First-principles data

| compound | symmetry | case | functional | result | experimental value |
|---|---|---|---|---|---|
| Ga8P7Sb | I-42m | +1.6% biaxial strain in the (001) plane, other dimensions held | HSE06 | theoretical E$_g$^dir 1.826 eV | - |
| BrI$_{11}$Mg$_2$Pb$_4$ | Pm | - | DD-r²SCANH+SOC | theoretical E$_g$^dir 2.724 eV | - |
| Hg$_3$Sb$_4$Sc$_2$ | P$\bar{4}$3m | uniaxially strained by +2.4% along [110] | GGA-PBEsol | theoretical E$_g$^dir 0.506 eV | - |
| K5AgO2Se | P4/mmm | +1% uniaxial strain along [001] | HSE06 | theoretical E$_g$^dir 2.811 eV; directionally averaged hole effective mass (harmonic mean) 2.026 m_e; strain energy E$_s$ 0.404 meV/atom; uniaxial normal stress (compression negative) 0.445 GPa | - |
| zinc-blende CdSe | F-43m | +2.4% biaxial strain in the (110) plane | SCAN | theoretical E$_g$^dir 0.747 eV | unstrained CdSe (sphalerite, F-43m): band gap = 1.7 eV (300 K, direct) |
| PbS$_3$Sn | Cmcm | - | HSE06 | theoretical E$_g$^dir 1.706 eV; directionally averaged hole effective mass (harmonic mean) 0.583 m_e | PbS3Sn (orthorhombic, Pnma): band gap = 1.05 eV |
| CsRbBr2F4 | R-3m | - | HSE06 | theoretical E$_g$^dir 5.153 eV; elastic stiffness coefficient c$_{11}$ 11.77 GPa; elastic stiffness coefficient c$_{12}$ 14.05 GPa; elastic stiffness coefficient c$_{13}$ 13.46 GPa; elastic stiffness coefficient c$_{33}$ 48.58 GPa; elastic stiffness coefficient c$_{44}$ 7.20 GPa | - |
| La$_2$Si$_2$O$_7$ (lanthanum disilicate) | C2/m | fixed Gd$_2$Si$_2$O$_7$ cell | HSE06 | theoretical E$_g$^dir 6.677 eV | - |
| MgPbSSe | R3m | uniaxially strained by -2.4% along [0001] | LDA | theoretical E$_g$^dir 0.850 eV | - |
| HfPtS$_8$Sn$_2$ | P3m1 | +1.2% equibiaxial strain in (0001) | B1WC | theoretical E$_g$^dir 2.314 eV; median optical transition energy 5.537 eV | - |
| CH2ClI | Pna21 | - | rVV10 | theoretical E$_g$^dir 3.121 eV | - |
| BaGe$_7$P$_{12}$ | R$\bar{3}$ | -2% equibiaxial strain in (0001) | HSE06 | theoretical E$_g$^dir 1.803 eV | - |
| Al$_5$As$_4$InP$_2$ | P3m1 | uniaxially strained by -1% along [1$\bar{1}$00] | GGA-PBEsol | theoretical E$_g$^dir 1.107 eV | - |
| Mg$_2$Se$_2$Sn$_3$Te$_3$ | Immm | ε$_{biax}$ = +1.5% in the (001) plane, all other strains zero | HSE06 | theoretical E$_g$^dir 0.835 eV; strain energy E$_s$ 4.399 meV/atom; mean in-plane stress (negative in compression) 1.647 GPa | - |
| Pb$_4$Se$_3$Te$_3$Zn$_2$ | C2/m | - | revM06 | theoretical E$_g$^dir 2.480 eV | - |
| C$_2$O$_6$P$_2$S$_2$ | C2/c | at 6 gigapascals | LDA | theoretical E$_g$^dir 1.748 eV | - |
| CdGeK$_2$Se$_4$ | I$\bar{4}$ | - | LDA | theoretical E$_g$^dir 1.419 eV | - |
| Sr3Sn2GeF18 | R32 | - | HSE06 | theoretical E$_g$^dir 7.968 eV; median optical transition energy 16.62 eV | - |
| AlCa$_2$NbO$_6$ | C2/m | - | TASK | theoretical E$_g$^dir 4.390 eV | - |
| Mg$_5$OSe$_4$ | Immm | - | GW (G₀W₀@HSE06) | theoretical E$_g$^dir 3.037 eV | - |
| GaO$_6$Y$_3$ | Cmc2$_1$ | at 5 gigapascals | HSE06 | theoretical E$_g$^dir 5.663 eV; median optical transition energy 11.14 eV | GaO6Y3 (Cmc21) at ambient pressure: band gap = 5.49 eV (powder, UV-visible absorption) |
| In2HfBr2I4 | C2/m | - | GGA-PBEsol | theoretical E$_g$^dir 1.930 eV | - |
| CuLiO$_4$S | I$\bar{4}$ | - | vdW-DF | theoretical E$_g$^dir 1.799 eV | - |
| Ba3MoO6 | C2/m | +2.25% shear strain between [100] and [010] | HSE06 | theoretical E$_g$^dir 3.762 eV; directionally averaged hole effective mass (harmonic mean) 1.752 m_e; strain energy E$_s$ 0.157 meV/atom; σ$_{shear}$ 0.211 GPa | - |